{"formula": "lanthanum tritelluride", "sg": "No. 63", "measured": "a = 4.392, b = 26.245, c = 4.417 Å (powder XRD, on the paper's own axes)", "xc": "PBE+D3", "lattice constant a [Å]": 4.370, "lattice constant b [Å]": 26.034, "lattice constant c [Å]": 4.381}
{"formula": "Na2In2GeS6", "sg": "No. 9", "measured": "a = 12.165, b = 7.821, c = 12.236 Å (single crystal, 293 K, single-crystal X-ray diffraction, on the paper's own axes)", "xc": "vdW-DF2", "lattice constant a [Å]": 12.615, "lattice constant b [Å]": 7.919, "lattice constant c [Å]": 12.791, "cell angle β [degrees]": 109.48}
{"formula": "magnetite (triiron tetraoxide)", "sg": "No. 227", "measured": "volume 10.56 Å³/atom (diffraction)", "xc": "BEEF-vdW", "volume [Å³ per atom]": 10.8}
{"formula": "Pt2B", "sg": "No. 194", "xc": "BLYP", "lattice constant a [Å]": 3.020, "lattice constant c [Å]": 10.487}
{"formula": "tungsten tetrachloride oxide", "sg": "No. 79", "measured": "formation enthalpy -671.1 kJ/mol, or -1.159 eV/atom (298.15 K)", "xc": "revTPSS", "remark": "it relaxed far from the starting structure", "formation energy [eV per atom]": -1.17}
{"formula": "stannite-type CZGeSe", "measured": "Cu2ZnGeSe4 (I-4): band gap 1.38 eV (powder, diffuse reflectance)", "xc": "HSEsol", "computed least direct gap [eV]": 0.90}
{"formula": "KEuPSe4", "sg": "No. 11", "xc": "HSE06", "formation energy [eV per atom]": -1.12}
{"formula": "L12 ScRh3", "measured": "volume 14.81 Å³/atom (diffraction)", "xc": "B3LYP", "volume [Å³ per atom]": 15.3}